Simulation summary

Q: What does vdW-DF-cx give for La4Sn2I3 in P-3m1?
A: The volume per atom is 37 Å³ per atom.

Q: What does r2SCAN+rVV10 give for 2H-lead(II) iodide in P-3m1?
A: The volume per atom is 42 Å³ per atom.
When it is measured, the volume is 41.79 Å³/atom (diffraction).

Q: What does r2SCAN meta-GGA give for BaRh2Ga2 in I4/mmm?
A: The volume per atom is 21 Å³ per atom.

Q: What does r2SCAN meta-GGA give for Co3H in P6_3/mmc?
A: The volume per atom is 8 Å³ per atom.